LiMgAlSi<sub>3</sub>As<sub>6</sub> (P2<sub>1</sub>) / r2SCAN / formation energy per atom: -0.38 eV/atom
YCu<sub>16</sub>In<sub>8</sub>B<sub>7</sub>Se<sub>32</sub> (P-4) / r²SCANh / net spin moment: 0.00 μ_B/atom
intermetallic Co<sub>5</sub>Ir<sub>2</sub>Pd<sub>8</sub> (P-1) / r2SCAN / net spin moment: 0.98 μ_B/atom
TbRu2P2 (I4/mmm) / r2SCAN / bulk modulus B: 173 GPa
intermetallic HfMnHg<sub>4</sub> (P4/nmm) / r2SCAN / maximum local magnetic moment: 3.54 μ_B / spontaneous magnetization: 0.00 T / absolute value of the spin polarization at E<sub>F</sub>: 0.00 % / energy by which FM order is favored over the best competing order: -174.1 meV per magnetic atom
cesium silver iodide CsAg<sub>2</sub>I<sub>3</sub> (Pnma) / r²SCAN+rVV10 / E<sub>b</sub> (hydrogenic donor): 93.8 meV / donor Bohr radius: 10.7 Å / ε<sub>static</sub> (point-charge screening): 7.9
Sm3Au3Sb4 (I-43d), (110) surface / r2SCAN / adsorption energy of intact NH<sub>3</sub> (r²SCAN): -1.24 eV
SrLa<sub>2</sub>Ge<sub>2</sub>Si (Cmcm) / r2SCAN / formation energy per atom: -0.80 eV/atom
Ba<sub>6</sub>Si<sub>2</sub>O (P2<sub>1</sub>/c) / r2SCAN / maximum local magnetic moment: 0.03 μ_B / spontaneous magnetization: 0.00 T
intermetallic MnCo<sub>2</sub>NiAl<sub>4</sub> (R-3m), neutral vacant Mn site / r2SCAN / M<sub>tot</sub>(with vacancy) − M<sub>tot</sub>(pristine): -5.49 μ_B
YZnWO5 (Pbam) / r2SCAN / cell volume per atom: 12.1 Å³/atom
2H-LiNbSe2 (P63/mmc) / r²SCAN+rVV10 / cell volume per atom: 18.0 Å³/atom
B2 AuZn(111) surface / r2SCAN / E<sub>surf</sub>: 0.95 J m-2
calcium lead magnesium oxide CaPb<sub>2</sub>MgO<sub>6</sub> (R3) / HSE06 / theoretical smallest direct band-gap energy E<sub>g</sub>,dir: 1.94 eV
TlGaO<sub>2</sub>(OH)<sub>2</sub>(100) surface (Pnma) / r²SCAN+rVV10 / ionisation energy I at the semilocal level: 7.50 eV / EA (semi-local DFT): 5.97 eV
Pt3PbSn5 (P4/nmm), interstitial H / r2SCAN (remark: sensitive to the k-mesh) / binding energy (BE) of one additional H atom: -0.78 eV
hafnium gold nitride Hf<sub>2</sub>Au<sub>4</sub>N (P-3m1), (0001) surface / r2SCAN / work function φ: 4.98 eV
barium iron oxide BaFeO<sub>3</sub> (I4/mmm) / HSE06 (remark: the magnetic order is undecided) / net spin moment: 0.81 μ_B/atom; vs expt.: BaFeO3 (cubic perovskite, Pm-3m): saturation moment per atom = 0.7 μB (powder, in a saturating field, magnetisation)
Li2Be8C3N2 (R-3m) / r2SCAN / bulk modulus B: 162 GPa
B4As2O9 (P3) / r2SCAN / formation energy per atom: -2.06 eV/atom
Ag<sub>8</sub>Sb<sub>6</sub>O<sub>19</sub> (I23), element: Ag, temperature: 600, vacancies: 0 / PET-MAD corrected by r²SCAN, by classical dynamics / log₁₀ D*_Ag (600 K, perfect crystal, value or upper limit): -5.67 log₁₀ of cm²/s / Arrhenius barrier E<sub>act</sub> for Ag diffusion in the ideal crystal, by MD with a DFT-corrected force field: 0.16 eV
strontium calcium molybdenum oxide SrCa<sub>2</sub>MoO<sub>6</sub> (P-1) / DD-r²SCANH with spin-orbit coupling / offset of the lowest direct gap above the band gap computed with DD-r²SCANH: 0.01 eV
intermetallic Ba<sub>2</sub>Sn (Pnma), elements: metals / r²SCAN+rVV10 / formation energy E<sub>f</sub> of the most favorable swap defect between two different elements: 3.35 eV
yttrium gallium chromium oxide Y<sub>11</sub>Ga<sub>20</sub>CrO<sub>48</sub> (C2) / r²SCANh / formation energy per atom: -2.77 eV/atom